{"formula": "SbSe2Tl", "sg": "R-3m, no. 166", "xc": "PET-OMAD-S (machine-learned potential)", "V/N [A^3/atom]": 27.4, "observed": "SbSe2Tl (Cmmm): volume 28.21 Å³/atom (diffraction)"}
{"formula": "GeO2Sn", "sg": "Pmc21, no. 26", "xc": "rev-vdW-DF2", "V/N [A^3/atom]": 17.5}
{"formula": "MgZn4O5", "sg": "Cm", "case": "-1% biaxial strain in the (100) plane", "xc": "SevenNet-l3i5 (machine-learned potential)", "V/N [A^3/atom]": 12.2}
{"formula": "Hg4SSeTe2", "sg": "Amm2, no. 38", "xc": "PET-MAD-S 1.6+D3(BJ) (machine-learned potential)", "V/N [A^3/atom]": 31.0}
{"formula": "C3Si", "sg": "R3m", "xc": "GGA-PBE", "V/N [A^3/atom]": 8.2}
{"formula": "Ba2F3N3Rh2", "sg": "Fmm2, no. 42", "xc": "SevenNet-l3i5 (machine-learned potential)", "V/N [A^3/atom]": 21.0}
{"formula": "CuPt", "sg": "Pm-3m, no. 221", "case": "at 12 GPa", "xc": "LAK", "V/N [A^3/atom]": 13.3}
{"formula": "In4GaAsSb4", "sg": "R-3m", "case": "at 0.5 GPa", "xc": "DFT-LDA", "V/N [A^3/atom]": 24.9}